Simulation summary

RuCoAl$_2$ (P4/mmm) by SevenNet-l3i5 (machine-learned potential) → volume per atom 12.7 A^3/atom
cubic barium titanate (Pm$\bar{3}$m) by GLLB-SC → calculated electronic band gap 3.67 eV; vs observed: band gap 3.41 eV (thermal gap from high-temperature equilibrium conductivity (above 600 C), conductivity minimum vs PO2)
NbMo$_2$N$_3$ (P$\bar{3}$m1) by DFT-LDA → E$_{form}$ -1.25 eV per atom
Sn3Ge5 (P3m1), +1% uniaxial strain along [1-100] by PET-OMat-S+D3(BJ) (machine-learned potential) → volume per atom 27.8 A^3/atom
Fe$_6$AgGe$_4$ (R$\bar{3}$m) by GGA-PBE → volume per atom 13.3 A^3/atom
Sr$_2$HfZrO$_6$ (P4/mmm) by SevenNet-l3i5+D3(BJ) (machine-learned potential) → volume per atom 14.3 A^3/atom
Cu$_4$PdNiSn$_2$ (Pmm2), ε$_{biax}$ = -3% in the (001) plane by GGA-PBEsol → unit cell dimension a 4.185 Å, lattice parameter b 5.233 Å, cell length c 4.973 Å, crystallographic density D$_x$ 10.01 g/cm^3, average distance from each atom to its closest neighbor 2.557 Å, largest Pd–ligand distance in the first coordination shell 2.972 Å
hexagonal cadmium selenide, ε$_{biax}$ = -1.2% in the (0001) plane by HSE → calculated electronic band gap 1.16 eV; vs observed: unstrained CdSe (α, P63mc): band gap 1.74 eV (298 K)
CaZnAsF (P$\bar{6}$m2), at 6 gigapascals by CHGNet 0.3.0 (machine-learned potential) → volume per atom 22.7 A^3/atom
WRe (Cmmm), (100)-plane biaxial strain: +2%, cell clamped out of plane by SevenNet-l3i5 (machine-learned potential) → E$_{strained}$ − E$_{unstrained}$ 25.71 meV atom⁻¹, avg. in-plane stress (+ = tension) 12.55 GPa
LuNbSe$_4$, two-dimensional crystal by PW91 → work function Φ 5.73 eV
Ta$_3$NbO$_{10}$ (Pm) by HSE06@PBE → calculated minimum vertical band gap 4.519 eV
3R-tungsten disulfide, +2% axial strain in the [0001] direction by PBE+D3(BJ) → volume per atom 17.7 A^3/atom; vs observed: unstrained WS2 (R3m): volume 17.74 Å³/atom (diffraction)
Pd$_2$Ni$_2$GeSi$_3$ (Pm), sheared by +4.5% between the [010] and [100] axes by SevenNet-0 (machine-learned potential) (remark: doubtful: it relaxed to a cell whose proportions differ from the given one's by over 8%) → E$_{strained}$ − E$_{unstrained}$ 5.250 meV atom⁻¹, σ$_{shear}$ 2.661 GPa
4H-silicon carbide, P63mc before relaxation by EDIP (force field) → G$_{Hill}$ 152.2 GPa, Hill Young's modulus E$_H$ 372.9 GPa, C11 436.6 GPa, C12 128.9 GPa, C13 112.3 GPa, C33 453.1 GPa; vs observed: Young's modulus 440 GPa (4-layer polytype, ceramic, mixed 4H/6H, powder with 0.22 wt% O, 3.19 g/cm3), C11 502 GPa (hexagonal (4H, 6H), single crystal, one value given for both 4H and 6H), C12 95 GPa (hexagonal (4H, 6H), single crystal, one value given for both 4H and 6H), C13 52 GPa (4H, 300 K), C33 553 GPa (4H, 300 K); SiC (hexagonal (α)): shear modulus 192 GPa (ceramic, 293 K, high purity, hot-pressed powder)
ScSbO$_4$ (Cmmm), sheared by +1.8% between the [001] and [010] axes by DFT-LDA → harmonic average of the effective mass of holes over crystal directions 1.681 m_e